Computed values

PBE+U gives Fe2Co2Al2O9 (space group Pbam) an average volume per atom of 11.9 A^3/atom. r²SCAN+D3(BJ)-ATM predicts that rutile VO2 (space group P4_2/mnm) has a net magnetization of 0.33 μ_B/atom. PW91 predicts that Pd6Si2Ge (space group P-6) has a N(E) within ~0.4 eV of EF of 0.209 states/eV per atom. MS2 predicts that a sheet of GeSb2Te4 has a calculated smallest valence-to-conduction band gap at the same k-point of 0.592 eV. r2SCAN gives SiGeO4 (space group I4_1md) (ε_[001] = -1%, uniaxial) an average volume per atom of 8.5 A^3/atom. HSE06@PBE predicts that paraelectric LiNbO3 (space group R-3c) has a calculated smallest valence-to-conduction band gap at the same k-point of 4.529 eV. Measurements on LiNbO3 (R3c) find a smallest direct gap of 3.9 eV (single crystal, 298 K, direct transition). CHGNet 0.3.0 (machine-learned potential) gives CaZn2Sb2 (space group P-3m1) an average volume per atom of 26.2 A^3/atom. Measurements on it find a volume of 25.50 Å³/atom (diffraction). vdW-DF-cx gives V3Se4 (space group C2/m) (spins antiparallel between neighbouring (010) planes) (remark: doubtful: it includes the strain energy of another functional's geometry) an energy relative to the solution obtained from ferromagnetic initial spins of 0.59 meV per V atom. r2SCAN predicts that Ge5Si (space group Imm2) ((001) plane strained biaxially by +1.5%, remaining dimensions unchanged) has a directionally averaged hole effective mass (harmonic mean) of 0.071 m_e, a strain energy per atom of 5.440 meV/atom and an average in-plane stress (σxx + σyy)/2 (tensile > 0) of 2.516 GPa. PBEsol gives ZnBa2Ca2Pd3O8 (space group P4/mmm) an average volume per atom of 15.4 A^3/atom. r2SCAN predicts that HfZrO4 (space group Pc) (biaxially strained by +0.5% in the (010) plane) has an εs of 19.0. Experiment gives Hf0.5Zr0.5O2 (alloy, Pca21) a static permittivity of 36 (10 nm film, 1 kHz, zero bias, oxygen-rich (10 s ozone dose), ferroelectric, small-signal capacitance). r2SCAN predicts that Ti4AlN3 (space group P63/mmc) has an average volume per atom of 11.2 A^3/atom. In the lab, it shows a volume of 11.33 Å³/atom (diffraction). PBEsol gives GaAl3P2As2 (space group P3m1) a lowest optical-branch frequency at the BZ center (negative for an imaginary mode) of 55.20 1/cm, an average high-frequency dielectric constant of 9.701 and a static refractive index n(0) averaged over directions of 3.115. PBEsol predicts that Gd2OSe2 (space group Pnma) has a net magnetization of 2.80 μ_B/atom. LDA predicts that Ta3VO10 (space group Pm) (9 GPa) has a directionally averaged hole effective mass (harmonic mean) of 2.101 m_e. LAK gives Mn2Sb (space group P4/nmm) (magnetic ordering: ferromagnetic) a net magnetization of 2.28 μ_B/atom. As measured, Mn2Sb (P4/nmm) has a net moment of 0.58 μB/atom (roughly, on a bulk sample). PET-OMat-S (machine-learned potential) predicts that MoP (space group P-6m2) (+3.6% uniaxial strain along [11-20]) has an average volume per atom of 14.8 A^3/atom. Experiment gives unstrained MoP (P-6m2) a volume of 14.35 Å³/atom (diffraction). LDA gives a two-dimensional (2D) nanosheet of GaS (remark: doubtful) a directionally averaged hole effective mass (harmonic mean) of 3.862 m_e. PBE predicts that Cu6SnSb (space group Pmm2) (ε_[001] = -1.5%, uniaxial) has a maximum first-shell bond length around copper of 3.022 Å and a mean transverse strain ε_trans of 0.503 %. PBEsol gives GeSi3O8 (space group C2) (ε_[010] = -2.4%, uniaxial) an average volume per atom of 14.4 A^3/atom. HSE06@PBE gives Cs4GaNbBr12 (space group R-3m) (constrained to the Cs4InNbBr12 lattice) a calculated smallest valence-to-conduction band gap at the same k-point of 1.864 eV. PBE0 predicts that TiGeO4 (space group Cmmm) (7.5 GPa) has a calculated smallest valence-to-conduction band gap at the same k-point of 3.568 eV. PBE gives rutile TiO2 (space group P4_2/mnm) (ε_[001] = -1.6%, uniaxial) a directionally averaged hole effective mass (harmonic mean) of 5.830 m_e, a strain energy per atom of 3.296 meV/atom and a σ_uniaxial (tensile > 0) of -6.224 GPa. Experiment gives unstrained TiO2 (anatase, I41/amd) a hole mass of 0.8 m_e. PET-OMAD-S (machine-learned potential) gives HfZrSi2O8 (space group C222) (ε_[100] = -1%, uniaxial) an average volume per atom of 11.3 A^3/atom.